First-principles data

DFT-PBEsol run on trigonal NWZr (space group P3m1) finished: volume = 14 Å³ per atom
DFT-PBEsol run on rhombohedral CuY (space group R-3m) finished: volume = 20 Å³ per atom
PET-OMAD-S (machine-learned potential) run on RhCu (space group Pmmn) finished: volume = 13 Å³ per atom
GLLB-SC run on trigonal CaMg2Sb2 (space group P-3m1), P = 1 GPa finished: calculated smallest direct gap = 2.427 eV
DFT-PBEsol run on cubic Ag2InTi (space group Fm-3m) (remark: without LO-TO splitting) finished: highest zone-center phonon frequency = 181 cm⁻¹
DFT-PBE run on PbFCl-type BaFI finished: volume = 30 Å³ per atom [experimental value: volume 28.74 Å³/atom (diffraction)]
GW (G₀W₀@PBE) run on cubic perovskite KO3Ta finished: calculated band gap = 3.2 eV [experimental value: band gap 3.5 eV (perovskite)]
rSCAN run on zinc-blende AlP (space group F-43m) finished: hole mass (harmonic mean over directions) = 0.363 m_e
DFT-PBEsol run on delafossite CuGaO2 (space group R-3m) finished: mean electron effective mass = 0.47 electron masses
PET-OMAD-S (machine-learned potential) run on B2NP (space group P3m1) finished: shear modulus (Hill average) = 164.1 GPa, Young's modulus (Hill average) = 392.9 GPa, elastic constant C11 = 384.4 GPa, elastic constant C12 = 87.55 GPa, elastic constant C13 = 106.6 GPa, elastic constant C33 = 629.5 GPa
PET-OMat-S (machine-learned potential) run on AlB3P4 (space group P-43m) finished: volume = 14 Å³ per atom
DFT-PBEsol run on trigonal BaCd2P2 (space group P-3m1) (remark: without LO-TO splitting) finished: highest zone-center phonon frequency = 257 cm⁻¹ [experimental value: highest zone-centre phonon 262 cm⁻¹ (powder, Raman)]
DFT-PBEsol run on hexagonal CRuTaW (space group P-6m2) finished: lowest optical phonon at the zone centre (negative if imaginary) = 47.91 cm⁻¹, resistivity from phonons at 300 K (in the basal plane) = 29.75 μΩ cm, resistivity from phonons at 300 K (along c) = 52.02 μΩ cm, electron-phonon coupling constant λ = 0.643, electrons' mean free path at 300 K = 3.221 nm
DFT-PBEsol run on CuAu-ordered In0.5Ga0.5P (space group P-4m2) finished: hole mass (harmonic mean over directions) = 0.160 m_e, shear modulus (Hill average) = 40.48 GPa, Young's modulus (Hill average) = 102.9 GPa, highest zone-centre vibration of the computed cell = 340.4 cm⁻¹, energy of mixing from InP and GaP in the F-43m structure = 24.39 meV/atom, Poisson's ratio (Hill average) = 0.271
DFT (LDA) run on hexagonal IrRu (space group P-6m2) finished: density of states within about 0.2 eV of the Fermi level = 0.882 states/eV per atom, mean Fermi velocity = 5.448 10⁵ m/s
LAK run on cubic Al4Os3Ru (space group Im-3m) finished: density of states within about 0.4 eV of the Fermi level = 0.660 states/eV per atom, energy of mixing from OsAl and RuAl in the Pm-3m structure = 0.911 meV/atom